AgZn₂GaS₄ [I4̄2m] by DFT-r2SCAN → mass density 4.42 g/cm^3, signed distance to the hull of all other phases (positive above) 10 meV/atom, cohesive energy 3.34 eV per atom
Mg₆TiO₈ [Fm3̄m] by DFT-r2SCAN → G-modulus 109 GPa, Young's modulus 263 GPa
PbCd2HfO6 [R3] by DFT-r2SCAN → average volume per atom 13.6 Å³ per atom
BaMgTaN₃ [Cmcm] by DFT-r2SCAN → mass density 7.13 g/cm^3, signed distance to the hull of all other phases (positive above) 44 meV/atom, cohesive energy 5.61 eV per atom
Cd₁₅Zn₁₆AlPTe₃₁ (101̄) [P1] by DFT-r2SCAN → surface energy γ 0.28 J m-2
Ti₁₆Ru₁₅Ag (311) [Fm3̄m] by DFT-r2SCAN → surface energy γ 2.85 J m-2
MgGeO3 [R3c] by HSEsol → calculated band-gap energy 4.94 eV; vs experimental value: MgGeO3 (Pbca): optical gap = 5.68 eV (polycrystal, 295 K, diffuse reflectance)
Fe₂O₃ [Pbca], ion: O, by: vacancy, directions: 1 by r2SCAN+U (on a learned potential's structures, which DFT didn't relax again where its forces were small, with any size correction from that potential's own relaxations) (remark: here with no correction for the supercell's size) → Em(V_O) along the lowest-barrier path 0.65 eV
Sm₅Pt₂Sb (102) [I4/mcm] by DFT-r2SCAN → surface energy γ 1.01 J m-2
TiTaC [P-1] by DFT-PBEsol → average volume per atom 13.2 Å³ per atom
NiMnAl₂O₆ (112̄) [P1̄] by r2SCAN+U → surface energy γ 1.63 J m-2
Ac₂TeS₂ [P6₃/mmc] by r2SCAN+rVV10 → ΔHf -2.36 eV per atom